## Cr2AlC (chromium aluminium carbide) (R3m, rhombohedral)
HISS results
volume: 10.5 Å³ per atom

## CuFeO2 (copper(I) ferrite) (P63/mmc, hexagonal), 90° spin spiral
AM05+U results
remark: doubtful: it relaxed to a cell whose proportions differ from the given one's by over 8%
net moment: 0.00 μB per atom
measured: CuFeO2 (delafossite, rhombohedral, R-3m): saturation moment per atom 1.25 μB (powder, in a saturating field, 8 K, pulsed-field magnetization)

## V5Ga2C3 (R-3m, rhombohedral)
PET-OMat-S (machine-learned potential) results
volume: 11.4 Å³ per atom

## Li9NO3 (Pm-3m, cubic)
MACE-MPA-0+D3(BJ) (machine-learned potential) results
lowest optical phonon at the zone centre (negative if imaginary): -159.9 cm⁻¹

## LaIrH6 (R-3m, rhombohedral)
DFT-PBEsol results
bulk modulus: 75 GPa

## Hf2VWNi2Si6 (Cm, monoclinic)
DFT-PBEsol results
energy of formation: -0.49 eV per atom

## CSe2 (carbon diselenide) (P42/mnm, tetragonal), external pressure of 4 GPa
HSE06+D3 results
calculated band gap: 1.99 eV

## In2Ga5P5Sb2 (R3m, rhombohedral)
DFT-PBEsol results
volume: 23.9 Å³ per atom

## β-digallium triselenide (Cc, monoclinic)
DFT-r2SCAN results
calculated smallest direct gap: 1.597 eV
measured: band gap 1.98 eV (β, 300 K, electrical)

## Ag2CuAl4 (R3m), -3% biaxial strain in the (0001) plane, other dimensions held
DFT-HSE06 results
remark: doubtful
density of states within about 0.2 eV of the Fermi level: 0.239 states/eV per atom

## Y2AuPd3 (P4mm)
DFT-HSE06 results
remark: without LO-TO splitting
top optical phonon: 167 cm⁻¹

## Hf6ZrTiN2 (P4/mmm, tetragonal), ordered P4/mmm structure with 33% unlike-atom pairs
DFT-r2SCAN results
density of states within about 0.4 eV of the Fermi level: 0.834 states/eV per atom
energy relative to the Fm-3m order: -8.697 meV/atom